{"compound": "hexagonal Sc₆IrSb₂", "space_group": "P6̄2m", "method": "r2SCAN+rVV10", "bulk modulus K [GPa]": 86}
{"compound": "ABW-type RbAlSiO₄", "method": "r2SCAN", "bulk modulus K [GPa]": 49}
{"compound": "orthorhombic KNa₂FeO₃", "space_group": "Pnma", "method": "r2SCAN+U", "bulk modulus K [GPa]": 61}
{"compound": "monoclinic ordered AgGaTe₀.₅Se₁.₅", "space_group": "C2", "method": "r2SCAN+rVV10", "bulk modulus K [GPa]": 56}
{"compound": "orthorhombic NiIr₂", "space_group": "Immm", "method": "r2SCAN", "bulk modulus K [GPa]": 330}
{"compound": "rhombohedral Li₄CdO₃", "space_group": "R3̄m", "method": "r2SCAN", "bulk modulus K [GPa]": 102}
{"compound": "melilite-type Sr₂ZnGe₂O₇", "method": "r2SCAN", "bulk modulus K [GPa]": 87}
{"compound": "sulphotsumoite (Bi₃Te₂S)", "method": "r2SCAN+rVV10", "bulk modulus K [GPa]": 33}
{"compound": "Ti₂AlC MAX phase", "space_group": "P6₃/mmc", "method": "r2SCAN", "bulk modulus K [GPa]": 147, "experiment": "bulk modulus 139.6 GPa (300 K, resonant ultrasound spectroscopy)"}
{"compound": "monoclinic GaZr₇Mo₈O₃₂", "space_group": "C2", "method": "r2SCAN+U", "bulk modulus K [GPa]": 245}
{"compound": "orthorhombic ZrTi₂O", "space_group": "Cmmm", "method": "r2SCAN+rVV10", "bulk modulus K [GPa]": 155}
{"compound": "hexagonal Ta₃AlB₈", "space_group": "P6/mmm", "method": "r2SCAN", "bulk modulus K [GPa]": 265}
{"compound": "orthorhombic In₁₂V₃TcO₂₈", "space_group": "Imm2", "method": "r2SCAN", "bulk modulus K [GPa]": 167}
{"compound": "SrSc15Ge32", "space_group": "Cm", "method": "r2SCAN", "bulk modulus K [GPa]": 81}
{"compound": "Li3Cr3TiO8", "space_group": "R-3m", "method": "r2SCAN+U", "bulk modulus K [GPa]": 117}
{"compound": "triclinic Ba₂V₂O₇", "space_group": "P1̄", "method": "r2SCAN+U", "bulk modulus K [GPa]": 47}
{"compound": "monoclinic MnZnAs", "space_group": "P2₁/m", "method": "r2SCAN", "bulk modulus K [GPa]": 67}
{"compound": "triclinic Ga₅SnSb₃Te", "space_group": "P1", "method": "r2SCAN+rVV10", "bulk modulus K [GPa]": 52}
{"compound": "monoclinic Zr₂Mo₂C₃", "space_group": "C2/m", "method": "r2SCAN", "bulk modulus K [GPa]": 217}
{"compound": "tetragonal ordered Hg₀.₂₅Cd₀.₇₅S", "space_group": "I4̄2m", "method": "r2SCAN+rVV10", "bulk modulus K [GPa]": 63}
{"compound": "wolframite-type MnMoO₄", "method": "r2SCAN+U", "bulk modulus K [GPa]": 129}
{"compound": "tetragonal Hg₃BeS₄", "space_group": "I4̄2m", "method": "PBEsol", "bulk modulus K [GPa]": 68}
{"compound": "FeB-type ZrGe", "method": "LDA", "bulk modulus K [GPa]": 144}
{"compound": "tetragonal LaMn₂Si₂", "space_group": "I4/mmm", "method": "PBEsol", "bulk modulus K [GPa]": 122}